DFT results

Compound, Symmetry, System, measured, Theory, Remark, Result
MgFeIr2, P4/mmm, -, -, DFT (PBEsol), -, lattice constant a 2.742 Å; lattice constant c 7.337 Å
Si2SSe3, Cm, "Cl substituting for Se (site 3 of 3), 1 in 18", -, HSE06+D3, -, lattice constant a 11.88 Å; lattice constant b 5.780 Å; lattice constant c 5.772 Å; mean distance from the doped site to its 2 nearest neighbours 2.365 Å; change in volume per atom -0.283 %
monoclinic AlCsTe2, "C2, #5", "I_Te (4-fold site), 1 in every 16 substituted", -, DFT (PBEsol), -, lattice constant a 13.68 Å; lattice constant b 7.863 Å; lattice constant c 6.708 Å; mean distance from the doped site to its 2 nearest neighbours 3.078 Å; change in volume per atom -1.380 %
tetragonal Au2MoNi, "P4mm, #99", "Cu_Au (next to 8 Au and 4 Mo), 1 in every 16 substituted", -, r2SCAN meta-GGA, "doubtful: the cells may differ in a second way, such as a distortion that only some of them made, so their differences needn't come from the stated change", lattice constant a 2.759 Å; lattice constant c 7.898 Å; mean distance from the doped site to its 12 nearest neighbours 2.812 Å; change in volume per atom -0.805 %
tetragonal Mg2N2Sr, "P4mm, #99", "Cu_Mg, 12.5% Cu doping", -, r2SCAN meta-GGA, -, lattice constant a 3.757 Å; lattice constant c 5.692 Å; mean distance from the doped site to its 4 nearest neighbours 2.231 Å; change in volume per atom -1.184 %
monoclinic CuMg3Sr, "P2_1/m, #11", -, -, r2SCAN meta-GGA, -, lattice constant a 5.839 Å; lattice constant b 6.130 Å; lattice constant c 7.472 Å
rhombohedral Ca4Pt3, "R-3m, #166", -, -, r2SCAN meta-GGA, -, lattice constant a 4.900 Å; lattice constant c 24.00 Å
chalcopyrite MgSiP2, I-42d, -, "a = 5.72, c = 10.11 Å, density 2.29 g/cm³ (chalcopyrite, from lattice constants)", HSE06 hybrid DFT, -, lattice constant a 5.710 Å; lattice constant c 10.17 Å; density 2.290 g/cm³; mean distance to the nearest neighbour 2.321 Å; mean distance from Si to its 4 nearest neighbours 2.247 Å
triclinic Al2Ba2CaP4, "P-1, #2", -, -, r2SCAN meta-GGA, -, lattice constant a 4.028 Å; lattice constant b 7.620 Å; lattice constant c 8.082 Å
trigonal Mn2O6Ti, "P-31m, #162", -, -, r2SCAN meta-GGA, not the ground state, lattice constant a 4.788 Å; lattice constant c 4.307 Å; density 4.928 g/cm³; mean distance to the nearest neighbour 1.894 Å; mean distance from Mn to its 6 nearest neighbours 1.884 Å
zinc-blende magnesium selenide, "F-43m, #216", "W_Mg, 1 in every 27 substituted", -, r2SCAN meta-GGA, -, lattice constant a 5.947 Å; mean distance from the doped site to its 4 nearest neighbours 2.579 Å; change in volume per atom -0.022 %
monoclinic Mo4S5Te3, "Pm, #6", "Sb_Te (site 1 of 3), 1 in every 6 substituted", -, r2SCAN+D3(BJ), -, lattice constant a 5.694 Å; lattice constant b 3.271 Å; lattice constant c 13.41 Å; mean distance from the doped site to its 3 nearest neighbours 2.772 Å; change in volume per atom -0.570 %
GeS2, Fdd2, -, "a = 11.66, b = 22.34, c = 6.86 Å (diffraction, on the paper's own axes), density 3.01 g/cm³ (orthorhombic)", r2SCAN meta-GGA, -, lattice constant a 11.30 Å; lattice constant b 22.69 Å; lattice constant c 7.793 Å; density 2.726 g/cm³; mean distance to the nearest neighbour 2.226 Å; shortest distance between two atoms 2.223 Å
monoclinic BaPt2Sb2, "C2/m, #12", -, "a = 6.702, b = 6.752, c = 10.474 Å (polycrystal, 295 K, powder X-ray diffraction, on the paper's own axes)", r2SCAN meta-GGA, -, lattice constant a 6.798 Å; lattice constant b 6.843 Å; lattice constant c 10.47 Å; density 10.52 g/cm³; mean distance to the nearest neighbour 2.841 Å; β of the conventional cell 91.48 °
trigonal BiSiTe3, "P-31m, #162", -, -, HSE06+D3, -, lattice constant a 7.276 Å; lattice constant c 7.384 Å; density 6.080 g/cm³; mean distance to the nearest neighbour 2.599 Å; mean spacing of the layers 7.384 Å
monoclinic Bi3SbSe3Te3, "Cm, #8", -, -, r2SCAN+D3(BJ), -, lattice constant a 7.340 Å; lattice constant b 4.237 Å; lattice constant c 20.33 Å
orthorhombic BiIn3Te4, "Pmmn, #59", -, -, DFT (PBEsol), -, lattice constant a 6.252 Å; lattice constant b 12.49 Å; lattice constant c 6.252 Å
monoclinic Cd3MgO6Zn2, "Pm, #6", -, -, r2SCAN meta-GGA, -, lattice constant a 5.857 Å; lattice constant b 3.374 Å; lattice constant c 8.446 Å
orthorhombic AlAs4In3, "Amm2, #38", "Pb_In (site 1 of 2), 1 in every 12 substituted", -, r2SCAN meta-GGA, -, lattice constant a 4.261 Å; lattice constant b 8.510 Å; lattice constant c 12.07 Å; mean distance from the doped site to its 4 nearest neighbours 2.784 Å; change in volume per atom 1.470 %
monoclinic Mn2Ni7Y3, "C2/m, #12", "Co_Mn, 1 in every 6 substituted", -, DFT (PBEsol), -, lattice constant a 8.607 Å; lattice constant b 4.968 Å; lattice constant c 8.495 Å; mean distance from the doped site to its 6 nearest neighbours 2.427 Å; change in volume per atom -0.632 %
WMoSeTe3, P-6m2, "V substituting for W (next to 6 Te), 1 in 6", -, rev-vdW-DF2, -, lattice constant a 3.478 Å; lattice constant c 27.57 Å; mean distance from the doped site to its 6 nearest neighbours 2.684 Å; change in volume per atom -0.263 %
tetragonal Al2Ti, "I4_1/amd, #141", "Sb_Al (next to 8 Al and 4 Ti), 1 in every 16 substituted", -, DFT (PBEsol), -, lattice constant a 3.962 Å; lattice constant c 24.29 Å; mean distance from the doped site to its 12 nearest neighbours 2.851 Å; change in volume per atom 2.138 %
Y2Ge3N4O3, P-421m, -, -, HSE06 hybrid DFT, -, lattice constant a 7.836 Å; lattice constant c 5.071 Å; density 5.329 g/cm³; mean distance to the nearest neighbour 1.891 Å; shortest distance between two atoms 1.766 Å
tetragonal AlGa2N3, "P-4m2, #115", "As_N (site 1 of 3), 1 in every 24 substituted", -, r2SCAN meta-GGA, -, lattice constant a 3.193 Å; lattice constant c 13.44 Å; mean distance from the doped site to its 4 nearest neighbours 2.235 Å; change in volume per atom 3.280 %
tetragonal Fe5Sb4, "I4/m, #87", -, -, DFT (PBEsol), -, lattice constant a 9.237 Å; lattice constant c 3.605 Å; density 8.274 g/cm³; mean distance to the nearest neighbour 2.499 Å; mean distance from Fe to its 9 nearest neighbours 2.545 Å
tetragonal Ga2Ir2La, "I4/mmm, #139", "Pb_Ga, 1 in every 10 substituted", -, r2SCAN meta-GGA, -, lattice constant a 4.324 Å; lattice constant c 10.32 Å; mean distance from the doped site to its 5 nearest neighbours 2.695 Å; change in volume per atom 2.479 %
tetragonal MoPt5V4, "P4/mmm, #123", "Au_Pt (site 2 of 3), 10% Au doping", -, r2SCAN meta-GGA, -, lattice constant a 2.691 Å; lattice constant c 19.79 Å; mean distance from the doped site to its 12 nearest neighbours 2.777 Å; change in volume per atom 0.746 %
bandylite (BClCuH4O4), -, -, "a = 6.14, c = 5.55 Å (bandylite)", r2SCAN meta-GGA, -, lattice constant a 6.131 Å; lattice constant c 5.666 Å
Cd3HgS2Se2, R3m, "In substituting for Hg, 1 in 4", -, r2SCAN meta-GGA, -, lattice constant a 4.275 Å; lattice constant c 41.69 Å; mean distance from the doped site to its 4 nearest neighbours 2.531 Å; change in volume per atom 0.937 %
tetragonal strontium titanium oxide, "I4/mcm, #140", "Sb_Ti, 1 in every 8 substituted", -, r2SCAN meta-GGA, -, lattice constant a 5.531 Å; lattice constant c 7.879 Å; mean distance from the doped site to its 6 nearest neighbours 1.962 Å; change in volume per atom 1.121 %
cubic In7Ir3, "Im-3m, #229", -, -, r2SCAN meta-GGA, -, lattice constant a 9.451 Å
cubic YB6 (yttrium hexaboride), "Pm-3m, #221", "Se_B, 1 in every 24 substituted", -, DFT (PBEsol), -, lattice constant a 4.167 Å; mean distance from the doped site to its 5 nearest neighbours 2.279 Å; change in volume per atom 5.775 %